Crystal  Symmetry  System  Method  Remark  Result  observed
rhombohedral HgPb4S5  R-3m  -  PET-MAD-S 1.6 (machine-learned potential)  doubtful: the cell is unstable against strain in DFT  elastic constant C11 6.74 GPa; elastic constant C12 125.4 GPa; elastic constant C13 46.75 GPa; elastic constant C33 83.51 GPa; elastic constant C44 -76.58 GPa  -
rhombohedral Au2PtZn4  R-3m  -  MS-B86bl  doubtful: it includes the strain energy of another functional's geometry  energy of formation -0.32 eV per atom  -
orthorhombic As3Sc4Te  Cmmm  -  HISS+SOC  -  density of states within about 0.2 eV of the Fermi level 0.214 states/eV per atom  -
hexagonal Ag3Al2Cu3  P-62m  -  r2SCAN meta-GGA  -  density 8.112 g/cm³; mean distance to the nearest neighbour 2.608 Å; lattice constant a 6.971 Å; lattice constant c 2.764 Å; mean distance from the Cu site to its 12 nearest neighbours 2.717 Å  -
orthorhombic BrClI2K2Mg  Immm  -  SevenNet-0 (machine-learned potential)  -  elastic Debye temperature 150.5 K  -
Be2SnSiAs4  I-4  +1.6% biaxial strain in the (110) plane, other dimensions held  GGA-PBEsol  -  energy relative to the unstrained cell 5.749 meV/atom; mean in-plane stress, positive in tension 2.746 GPa  -
monoclinic AuBa2In3  Cm  -  GGA-PBEsol  -  volume 29.6 Å³ per atom  -
tetragonal Ga2SiZr  P4/mmm  -  GGA-PBEsol  -  elastic constant C33 113.9 GPa; elastic constant C44 42.58 GPa; Drude plasma energy (mean over directions) 6.567 eV; Drude plasma energy (in the basal plane) 6.943 eV; Drude plasma energy (along c) 5.743 eV; resistivity times mean free path, ρλ (mean over directions) 9.178 10⁻¹⁶ Ω m²  -
orthorhombic O4PbZr  Cmmm  -  vdW-DF-cx  -  energy of formation -2.22 eV per atom  -
AgCuHgSnS4  I-4  -  PBE0  -  volume 23.1 Å³ per atom  -
BaPbCdO2Cl2  Cm  on the lattice of SrPbCdO2Cl2  GGA-PBEsol  -  calculated smallest direct gap 2.780 eV  -
hexagonal close-packed Al  -  -  MACE-MPA-0 (machine-learned potential)  -  volume 16.5 Å³ per atom  Al (Fm-3m): volume 16.60 Å³/atom (diffraction)
NaK3ZrSe4  P-43m  -  HLE16  -  mean electron mass 4.04 electron masses  -
tetragonal HfO4Pb  I41/a  -  r2SCAN meta-GGA  -  static permittivity 116.9  -
cubic In3Sn  Pm-3m  -  MS-B86bl  -  volume 26.4 Å³ per atom  -
orthorhombic Ir2La2Zn  Immm  -  GGA-PBEsol  -  lowest optical phonon at the zone centre (negative if imaginary) 67.23 cm⁻¹; electron-phonon coupling constant λ 0.837; electrons' mean free path at 300 K 3.103 nm  -
rhombohedral Au3SnSr2  R-3m  -  GGA-PBEsol  -  resistivity at 300 K 19.3 μΩ cm  -
hawleyite (CdS)  -  under uniaxial strain of -1% in the [001] direction  PET-OMAD-S (machine-learned potential)  -  mean lattice thermal conductivity at 300 K 16.61 W/(m K); lattice thermal conductivity across the c axis at 300 K 16.68 W/(m K); lattice thermal conductivity along the c axis at 300 K 16.45 W/(m K); mean lattice thermal conductivity at 300 K with a single isotope of each element 17.53 W/(m K)  unstrained CdS (P63mc): thermal conductivity 0.2 W/(cm K) (300 K); unstrained CdS (greenockite, P63mc): thermal conductivity 14 W/(m K) (in the basal plane), thermal conductivity 16 W/(m K) (along c)
Sc3Sb2  R-3m  -  HSE06 hybrid DFT  without LO-TO splitting  top optical phonon 294 cm⁻¹  -
rhombohedral AlAsBN  R3m  -  HSE06 hybrid DFT  -  density of states within about 0.2 eV of the Fermi level 0.134 states/eV per atom  -
trigonal InNaSe2  P-3m1  -3% (0001) biaxial strain  r2SCAN meta-GGA  -  static permittivity 13.8  -
monoclinic CdMgTe3Zn  Cc  -  r2SCAN meta-GGA  -  density 4.994 g/cm³; mean distance to the nearest neighbour 2.707 Å; lattice constant a 7.803 Å; lattice constant b 13.56 Å; lattice constant c 7.785 Å; β of the conventional cell 109.2 °  -
orthorhombic CMgN2  Pnma  pressurized to 1.5 GPa  HSE06+BSE  -  binding energy of the lowest direct exciton 1.237 eV; energy of the lowest bright exciton 4.981 eV; refractive index at 589 nm with excitons 1.909  -
tetragonal AgGaTe4Zn2  I-42m  -  HSE06 hybrid DFT  -  energy of formation -0.51 eV per atom  -